| Crystal | Space group | Method | Mean atomic volume [Å3/atom] | experiment |
|---|---|---|---|---|
| trigonal La2Ni4AlSi | P-3m1 | r2SCAN meta-GGA | 18.0 | - |
| monoclinic Ca2PdSb | P2_1/m | r²SCAN+rVV10 | 26.4 | - |
| tetragonal Ta2NbSi2 | P4/mbm | r2SCAN meta-GGA | 15.7 | - |
| Ta2NbFe9 | R-3m | r2SCAN meta-GGA | 13.1 | - |
| SbTe3 | P4/mmm | r²SCAN+rVV10 | 31.3 | - |
| monoclinic LaWO4Br | C2/m | r2SCAN meta-GGA | 20.2 | - |
| trigonal AcZrRuO6 | P312 | r2SCAN meta-GGA | 14.8 | - |
| CsCrP2Se2S5 | C2 | r²SCAN+rVV10 | 25.9 | - |
| tetragonal Mg3Ag2 | I4/mmm | r2SCAN meta-GGA | 18.8 | - |
| tetragonal Ca2PdPt3Al4 | P-4m2 | r2SCAN meta-GGA | 18.7 | - |
| tetragonal Sr3TiIrO7 | I4mm | r2SCAN meta-GGA | 13.1 | - |
| monoclinic Sc2Co | C2/m | r2SCAN meta-GGA | 19.2 | Sc2Co (I4/mcm): volume 19.04 Å³/atom (diffraction) |
| hexagonal PmHTe | P-6m2 | r2SCAN meta-GGA | 21.1 | - |
| La6Co2Sb | Immm | r2SCAN meta-GGA | 29.5 | - |
| tetragonal ordered YMg0.2Zn0.8 | P4/mmm | r2SCAN meta-GGA | 23.7 | - |
| orthorhombic La2YTe4 | Imma | r²SCAN+rVV10 | 35.6 | - |
| tetragonal LaAgBiSb | P4/nmm | r²SCAN+rVV10 | 27.3 | - |
| Rb2Mg3Cl8 | C2/m | r²SCAN+rVV10 | 27.5 | - |
| tetragonal Cr2RuRh9 | P4/mmm | r2SCAN meta-GGA | 13.6 | - |
| trigonal BaSnV2O8 | P-3 | r2SCAN meta-GGA | 15.5 | - |
| monoclinic Pd2PbBi | Cm | r2SCAN meta-GGA | 21.2 | - |
| orthorhombic Mn2(PO4)Cl | Pna2_1 | r²SCAN+U | 14.2 | volume 14.10 Å³/atom (diffraction) |
| Eu5(BO3)3Cl | C2221 | r2SCAN meta-GGA | 14.4 | - |
| Rb2BiCuBr6 | Fm-3m | r²SCAN+rVV10 | 32.2 | - |
| monoclinic Pm3Os2O10 | C2/m | r2SCAN meta-GGA | 12.5 | - |
| NaY2TaO6 | R3 | r2SCAN meta-GGA | 13.6 | - |
| Ag2In8Sn3 | C2/m | r2SCAN meta-GGA | 26.7 | - |
| Li6Np2O7 | P-1 | r2SCAN meta-GGA | 12.3 | - |
| cubic Zr3Au2Al | Fd-3m | r2SCAN meta-GGA | 19.7 | - |
| Ag2CoF5 | Pbam | r²SCAN+U+rVV10 | 12.1 | - |
| tetragonal RbKAu4P2 | I-4m2 | r²SCAN+rVV10 | 30.2 | - |
| C4H8Cl3MnN | Cmc21 | r²SCAN+rVV10 | 11.7 | volume 12.24 Å³/atom (273 K, diffraction) |